DFT results

| formula | space group | case | observed | theory | remark | result |
|---|---|---|---|---|---|---|
| monoclinic KBiSe2 | C2/c | - | - | r2SCAN+rVV10 | - | static dielectric constant for point-charge screening 14.0 |
| tetragonal Nb38WO40 | P4 | - | - | r2SCAN | - | net spin moment 0.0 μB/atom |
| tetragonal W4ReSi10 | I4/m | interstitial H atom | - | r2SCAN | - | E_bind (single H interstitial) -1.92 eV; effective volume of one added hydrogen atom 3.8 Å³; change in total magnetization of the cell upon insertion of one H atom 0.00 Bohr magnetons |
| trigonal Hf10Ga7 | P-31m | - | - | r2SCAN | - | ΔEf -0.5 eV atom⁻¹ |
| cubic RhBe | Pm-3m | - | - | r2SCAN | - | cell volume per atom 11 Å^3/atom |
| monoclinic In2B3N3Se3 | P2 | - | - | HSE06 | - | net spin moment 0.0 μB/atom |
| hexagonal TiFeSi | P-62m | - | - | r2SCAN+rVV10 | - | ΔEf -0.7 eV atom⁻¹ |
| monoclinic CaSi4O9 | C2 | - | - | r2SCAN | - | ΔEf -3.1 eV atom⁻¹ |
| Pt8Te7 | R3m | - | - | r2SCAN+rVV10 | - | cell volume per atom 24 Å^3/atom |
| Hf2NiGe2PS | P4/nmm | - | - | r2SCAN | - | cell volume per atom 16 Å^3/atom |
| (-212) triclinic Ni7Sc2O10 surface | P-1 | - | - | r2SCAN+U | - | ionization energy 5.0 eV |
| rhombohedral MgZr12C8O8 | R-3m | - | - | r2SCAN | - | calculated VBM–CBM gap 0.0 eV |
| Bi2Mg3O6(OH)4 | Cm | (11-1) surface | - | r2SCAN+rVV10 | may be polar | surface energy 1.1 J/m2 |
| hexagonal SrZnSi | P6_3/mmc | element: Sr | - | r2SCAN, initial state alone | - | average strontium 3d5/2 XPS binding energy (initial-state estimate) 132.91 eV; range of initial-state Sr 3d5/2 binding energies across sites 0.00 eV |
| Ag3TaTe2Se2 | F-43m | (100) surface | - | the study of adsorption in HSE06+D4 (starting from r2SCAN+rVV10's structures) | - | E_ads(S) from HSE06+D4 0.76 eV |
| Pd2MnIn | Fm-3m | - | ordered moment = 4.3 μB (powder, for Mn, neutron diffraction) | r2SCAN | - | max. atomic moment 4.22 Bohr magnetons; μ0M 0.80 T; absolute DOS spin polarization at EF 18 % |
| In2SeS2 | R3m | - | - | r2SCAN | - | calculated density 4.75 g/cm^3; formation energy ΔEcp relative to the most competing phases 24 meV atom⁻¹; cohesive energy (E_coh) 3.37 eV atom⁻¹ |
| monoclinic LiCuCdGeS4 | Pc | - | - | HSE06 | - | calculated direct gap Eg^dir 2.34 eV; calculated band gap with SOC 2.34 eV |
| rhombohedral Ni8In7SnO24 | R3 | - | - | r2SCAN | - | calculated density 6.96 g/cm^3; formation energy ΔEcp relative to the most competing phases 66 meV atom⁻¹; cohesive energy (E_coh) 4.55 eV atom⁻¹; N(EF) 0.12 per eV per atom |
| SrGa12O19 | P63mc | - | - | r2SCAN | - | calculated density 6.14 g/cm^3; formation energy ΔEcp relative to the most competing phases -3 meV atom⁻¹; cohesive energy (E_coh) 4.98 eV atom⁻¹ |
| Ni8Pt19Ag8Be | P-3m1 | - | - | r2SCAN | - | ΔEf -0.1 eV atom⁻¹ |
| (001) monoclinic Ti11Ta7Sn9C12 surface | Cm | - | - | r2SCAN | - | surface energy 0.5 J/m2 |
| tetragonal Hf2Co2SbAs | I-42d | Fe replacing Co | - | r2SCAN, against HSE06's band edges | - | defect donor level below the conduction band edge 1.08 eV; energy of the defect's acceptor level (E_VBM = 0) 0.54 eV; trap depth of the deepest defect level, relative to the nearest band edge 0.54 eV; acceptor-related photoluminescence band maximum ħω_max 0.92 eV; classical capture barrier height in the configuration coordinate diagram 1.62 eV |
| cubic SmPd2Pb | Fm-3m | - | - | r2SCAN | - | calculated density 11.47 g/cm^3; formation energy ΔEcp relative to the most competing phases 27 meV atom⁻¹; N(EF) 0.56 per eV per atom |
| triclinic Ag23InBAs7S32 | P1 | - | - | r2SCANh | - | calculated density 4.86 g/cm^3; formation energy ΔEcp relative to the most competing phases 19 meV atom⁻¹ |
| WHg7As7P6 | R3 | (10-14) surface | - | r2SCAN+rVV10 | perhaps lowered by a distortion | surface energy 0.3 J/m2 |
| monoclinic Sr2Si5N8 | Cc | - | - | r2SCAN | - | compression modulus 174 GPa |
| trigonal ZnHfN2 | P3m1 | - | - | r2SCAN | - | shear elastic modulus 93 GPa; Young's modulus 243 GPa |
| Pt19Ag6Au5B4 | P1 | - | - | r2SCAN | - | net spin moment 0.0 μB/atom |
| trigonal Cs2H | P-3m1 | - | - | r2SCAN+rVV10 | - | cell volume per atom 52 Å^3/atom |
| (01-12) rhombohedral Sr4Hf3Si(BO3)8 surface | R-3 | - | - | band alignment in G0W0 (on r2SCAN's bands) | - | G0W0 ionization potential of the most stable surface 8.83 eV; electron affinity χ of the lowest-energy surface from G_0W_0 0.73 eV |
| monoclinic NiVO4 | C2/c | - | - | r2SCAN+U | - | calculated direct gap Eg^dir 0.73 eV |